Calculated properties

* MoNi2 [#227]: PET-OMat-S (machine-learned potential) (remark: without LO-TO splitting) highest zone-center phonon frequency 426 cm-1
* MoP [P-6m2], -1% biaxial strain in the (11-20) plane: PBEsol (remark: without LO-TO splitting) highest zone-center phonon frequency 421 cm-1; vs measured: unstrained MoP (P-6m2): highest zone-centre phonon = 409 cm⁻¹ (single crystal, Raman at room temperature)
* BHfPt3 [#221]: r2SCAN (remark: doubtful; without LO-TO splitting) highest zone-center phonon frequency 482 cm-1
* CdCs2S2 [#72], (010) biaxial strain, ε = +0.8%: r2SCAN (remark: without LO-TO splitting) highest zone-center phonon frequency 266 cm-1
* Cd4HgSTe4 [#160], (0001) biaxial strain, ε = +1.6%: Stillinger-Weber (force field) (remark: without LO-TO splitting) highest zone-center phonon frequency 322 cm-1
* HfSi2 [Cmcm], on the lattice of NbSi2: PBEsol (remark: without LO-TO splitting) highest zone-center phonon frequency 494 cm-1
* S4TeZn5 [#119]: SevenNet-0 (machine-learned potential) (remark: without LO-TO splitting) highest zone-center phonon frequency 281 cm-1
* CaGa2S3Se [P1]: SevenNet-l3i5 (machine-learned potential) (remark: without LO-TO splitting) highest zone-center phonon frequency 351 cm-1
* Al5CuTi2 [#65]: PET-MAD-S 1.6 (machine-learned potential) (remark: without LO-TO splitting) highest zone-center phonon frequency 394 cm-1
* ceria (cerium dioxide) [#225], (111) biaxial strain, ε∥ = +1.5%, ε⊥ = 0: PBEsol (remark: without LO-TO splitting) highest zone-center phonon frequency 415 cm-1; vs measured: unstrained CeO2 (cubic fluorite, Fm-3m): highest zone-centre phonon = 464 cm⁻¹ (ceramic, 300 K, Raman scattering)
* S3SeVW [#156]: HSE06+D3(BJ) (remark: without LO-TO splitting) highest zone-center phonon frequency 479 cm-1
* MoPt2 [#71]: LDA (remark: without LO-TO splitting) highest zone-center phonon frequency 194 cm-1
* Al2CaSe2Te2 [#30]: PBEsol (remark: without LO-TO splitting) highest zone-center phonon frequency 403 cm-1
* I4Li2Sr [#12]: LC-ωPBE (remark: without LO-TO splitting) highest zone-center phonon frequency 315 cm-1
* Ga2Pt2Zn [#164]: PET-OMat-S (machine-learned potential) (remark: without LO-TO splitting) highest zone-center phonon frequency 207 cm-1
* K2TeS3 [Cc]: PBEsol (remark: without LO-TO splitting) highest zone-center phonon frequency 351 cm-1; vs measured: K2TeS3 (P21/c): highest zone-centre phonon = 371 cm⁻¹ (far-infrared spectroscopy)
* CsKRb2Mg4P4 [I4mm], +2% biaxial strain in the (100) plane, other dimensions held: r2SCAN (remark: without LO-TO splitting) highest zone-center phonon frequency 332 cm-1
* Br8CaRa2Sr [#12], +3% strain along [010], no Poisson relaxation: r2SCAN (remark: without LO-TO splitting) highest zone-center phonon frequency 151 cm-1
* N4VW3 [#38]: PBEsol (remark: without LO-TO splitting) highest zone-center phonon frequency 635 cm-1
* MgPd3Ag2 [P-3m1]: HSE06 (remark: without LO-TO splitting) highest zone-center phonon frequency 236 cm-1
* Na2O6OsSr [#225]: SevenNet-l3i5+D3(BJ) (machine-learned potential) (remark: without LO-TO splitting) highest zone-center phonon frequency 841 cm-1
* CdAu2F8 [C2/m]: rVV10 (remark: without LO-TO splitting) highest zone-center phonon frequency 558 cm-1
* MgZrMn4 [F-43m]: HSE06 (remark: without LO-TO splitting) highest zone-center phonon frequency 327 cm-1
* ISeY [#59], (001) biaxial strain, ε = -2%: LDA (remark: without LO-TO splitting) highest zone-center phonon frequency 232 cm-1